Computed values

formula; symmetry; system; functional; V/N [Å³/atom]; experiment
H4NF; P63mc; at 6 GPa; PET-OMat-S+D3(BJ) (machine-learned potential); 8.1; H4NF (P63mc) at ambient pressure: volume = 10.17 Å³/atom (diffraction)
CsCl-type PdLi; -; biaxial ε∥ = +1%, (111) plane; r²SCAN; 13.1; unstrained PdLi (Pm-3m): volume = 13.31 Å³/atom (diffraction)
ZnMgO2; Pmc2_1; -; GGA-PBEsol; 11.8; -
SrAuZn2Ge; I4mm; -; GGA-PBEsol; 20.0; -
SnGe5S2Te4; Cm; +2% uniaxial strain along [100]; r²SCAN; 27.3; -
TiNb2Mo; Fm-3m; -; DFT-LDA; 16.1; -
AlGa2SbAs2; C222; -; AM05; 20.2; -
Mg4TeSe3; Pm-3m; -; BLYP+D3(BJ); 21.3; -